{"compound": "WO₃", "space_group": "P4̄2₁m", "observed": "WO3 (P21/c): electron mass 0.9 m_e (298 K, approximate value)", "method": "r²SCAN", "remark": "doubtful", "m_e* [m_e]": 0.37}
{"compound": "Ta₆FeBi₂", "space_group": "P6̄2m", "method": "r²SCAN-L", "atomic volume [Å3/atom]": 19}
{"compound": "LiRu3C", "space_group": "Pm-3m", "method": "GGA-PBEsol", "E_f [eV atom⁻¹]": 0.3}
{"compound": "YbAsO4", "space_group": "I41/amd", "system": "-3% uniaxial strain along [001]", "method": "MS2", "remark": "4f levels left out", "calculated minimum direct band gap [eV]": 4.584}
{"compound": "KRb₃Li₄Te₄", "space_group": "I4mm", "system": "-1.5% isotropic strain within the (001) plane", "method": "LDA", "m_e* [m_e]": 0.23}
{"compound": "Ca4CdSn2", "space_group": "R-3m", "system": "at 8 GPa", "method": "r²SCAN", "average DOS within approximately ±0.2 eV of the Fermi level [states/eV per atom]": 0.249}
{"compound": "C₆N₆O₃", "space_group": "P2₁/c", "system": "pressurized to 2 GPa", "method": "HSE06+D3(BJ)", "calculated bandgap [eV]": 5.0}
{"compound": "Zr₂Ag₂Ga₃Sn", "space_group": "Fmmm", "method": "GGA-PBEsol", "average DOS within approximately ±0.2 eV of the Fermi level [states/eV per atom]": 0.376, "G_H [GPa]": 55.28, "VRH Young's modulus [GPa]": 142.6, "Hill-averaged Poisson ratio": 0.290, "isotropic aggregate V_P [km s⁻¹]": 4.720, "v_t (polycrystal) [km s⁻¹]": 2.567}
{"compound": "Nb₂NiBi", "space_group": "P2₁/m", "method": "r²SCAN", "atomic volume [Å3/atom]": 18}
{"compound": "BaAu2SiS3Se", "space_group": "P1", "method": "SG4", "m_e* [m_e]": 0.30}
{"compound": "Co₈Pt", "space_group": "I4/mmm", "method": "GGA-PBEsol", "E_f [eV atom⁻¹]": 0.0}
{"compound": "Ir₇Zn", "space_group": "Fm3̄m", "method": "GGA-PBEsol", "B_0 [GPa]": 351}
{"compound": "tetragonal TiIr", "observed": "volume 15.21 Å³/atom (diffraction)", "method": "MACE-MPA-0 (machine-learned potential)", "atomic volume [Å3/atom]": 15}
{"compound": "LiCd₂AlSe₄", "space_group": "I4̄", "method": "GGA-PBEsol", "hole effective mass (harmonic mean over directions) [m_e]": 0.422, "G_H [GPa]": 16.51, "VRH Young's modulus [GPa]": 44.14, "elastic constant C11 [GPa]": 58.85, "elastic constant C12 [GPa]": 39.67}
{"compound": "ScAgIn2", "space_group": "Pm-3m", "method": "r²SCAN", "atomic volume [Å3/atom]": 21}
{"compound": "Na₆O₂ClBr", "space_group": "Cmmm", "method": "HSE06", "calculated bandgap [eV]": 3.4}